Computed values

When Ca₂CdIBr₅ (space group Cm, No. 8) is calculated with PET-OMAD-S+D3(BJ) (machine-learned potential), the V/N is 29.7 Å^3/atom.
When Ta₂Ga (space group P6₃/mmc, No. 194) is calculated with PBEsol, the V/N is 16.5 Å^3/atom.
When AgBiOSe (space group P4/nmm) (+3% biaxial strain in the (110) plane, other dimensions held) is calculated with HSE06, the calculated Eg^dir is 1.007 eV, the strain energy is 17.83 meV atom⁻¹ and the avg. in-plane stress (+ = tension) is 4.641 GPa.
We ran PET-OMAD-S+D3(BJ) (machine-learned potential) on CuBiS2 (space group I-42d) and found that its V/N is 22.7 Å^3/atom. As measured, CuBiS2 (Pnma) has a volume of 21.81 Å³/atom (diffraction).
When CaAgBi (space group F-43m, No. 216) is calculated with PBEsol, the longitudinal acoustic velocity (polycrystalline average) is 3.388 km s⁻¹, the polycrystalline shear wave velocity is 1.849 km s⁻¹ and the θD from the mean sound velocity is 205.0 K. Experimentally, CaAgBi (P63mc) has a Debye temperature of 185 K (single crystal, calorimetric, low-temperature Cp/T fit with T^3 and T^5 terms).
We ran PBEsol on TiMo2Si2C5 (space group R3m) (remark: without LO-TO splitting) and found that its top zone-centre optical mode is 770 cm-1.
When TaV₃N₄ (space group Cmm2, No. 35) is calculated with optPBE-vdW, the density of states N(E) averaged over approximately EF ± 0.2 eV is 0.128 states/eV per atom.
When Al5P4As (space group Imm2) is calculated with PET-OMAD-S (machine-learned potential) (remark: without LO-TO splitting), the top zone-centre optical mode is 439 cm-1.
When CaZn2Al2 (space group Fmmm) is calculated with LDA, the V/N is 18.0 Å^3/atom.
We ran PBEsol on BaTa₂As₂O₁₁ (space group R-3m, No. 166) (+2.4% equibiaxial strain in (11-20), other strain components zero) and found that its calculated Eg^dir is 2.648 eV.
When trigonal selenium (space group P3₁21, No. 152) (+1% strain applied along the [0001] axis) is calculated with r²SCAN+D3(BJ), the V/N is 27.0 Å^3/atom. Experiment gives unstrained Se (P3121) a volume of 26.10 Å³/atom (diffraction).
When ordered Ge₀.₁Si₀.₉ (space group R3m, No. 160) is calculated with TPSS, the hole effective mass (harmonic mean over directions) is 0.217 m_0.